Computed values

HSE06 with spin-orbit coupling predicts that Cd3Se2S in Immm has a theoretical band gap of 0.42 eV. HSE06 predicts that AlBi2YSr4O12 in P21/c has a theoretical band gap of 3.14 eV. r2SCAN gives RbSc3Ti2N6 in P-3m1 a theoretical band gap of 0.88 eV. HSE06 gives Na2S·5H2O in Cmcm a theoretical band gap of 4.64 eV. r2SCAN gives SiO2 (silicon dioxide) in C2 a theoretical band gap of 6.40 eV. Experiment gives SiO2 (phase not stated) a band gap of 8.8 eV (approximate value). HSE06 predicts that LaInO3 (lanthanum indate) in R3c has a theoretical band gap of 4.37 eV. G0W0 with spin-orbit coupling predicts that Ga2MgSiAs4 in I-42m has a theoretical band gap of 1.71 eV. HSE06 gives cubic mercury(II) fluoride a theoretical band gap of 2.90 eV. HSE06 predicts that N2Se2S2CF3O3 in P21/c has a theoretical band gap of 1.95 eV. r2SCAN predicts that Zr8N7 in C2/m has a theoretical band gap of 0.00 eV. HSE06 gives Ga2S3 (gallium sesquisulfide) in R-3m a theoretical band gap of 1.01 eV. In the lab, Ga2S3 (monoclinic, Cc) shows a band gap of 3.05 eV (single crystal, 300 K, thermoreflectance). HSE06 predicts that Hf3Au4Sn4 in Pmn21 has a theoretical band gap of 0.00 eV. r2SCAN+rVV10 gives VPtKS4 in P42/mnm a theoretical band gap of 1.41 eV. HSE06 predicts that Ga2TlKS4 in C2/c has a theoretical band gap of 3.20 eV. HSE06 predicts that Li2WO4·H2O in Cc has a theoretical band gap of 6.74 eV. r2SCAN predicts that Nb2Sc4C5 in P-3m1 has a theoretical band gap of 0.00 eV. HSE06 predicts that Mg3(PO4)2 in P21/c has a theoretical band gap of 6.59 eV. DD-RSH-CAM with spin-orbit coupling gives ordered AgIn0.5Al0.5O2 in P-3m1 a theoretical band gap of 2.75 eV. r2SCAN predicts that HgAu in R-3m has a theoretical band gap of 0.00 eV. HSE06 predicts that W3TaCsO12 in R-3 has a theoretical band gap of 4.60 eV. r2SCAN gives Ba(O2)2 in I41/amd a theoretical band gap of 1.35 eV. HSE06 gives β-cuprous selenide a theoretical band gap of 0.00 eV. Measurements on it find a band gap of 1.2 eV (fluorite, 300 K, direct, uncertain). HSE06 gives HfCs4SeS3 in P-43n a theoretical band gap of 4.01 eV. HSE06 predicts that MgS (magnesium sulphide) in Pnma has a theoretical band gap of 4.31 eV. r2SCAN gives CuBeAlSiPN5 in C2221 a theoretical band gap of 2.14 eV. HSEsol gives Sc16HgSr7Se32 in C2/m a theoretical band gap of 1.31 eV. HSE06 predicts that Be2Tm2O5 in P-1 (remark: 4f levels left out) has a theoretical band gap of 5.69 eV. HSE06 gives V8Hf3PdO24 in P-1 a theoretical band gap of 2.54 eV. HSE06 predicts that DyTlSe2 in R-3m (remark: 4f levels left out) has a theoretical band gap of 1.70 eV. HSE06 gives Mg2SnSiAs4 in I-4 a theoretical band gap of 1.90 eV. DD-RSH-CAM with spin-orbit coupling predicts that LiNbO2 in P63/mmc has a theoretical band gap of 2.52 eV. r2SCAN gives Al4GeP3 in P-43m a theoretical band gap of 0.00 eV.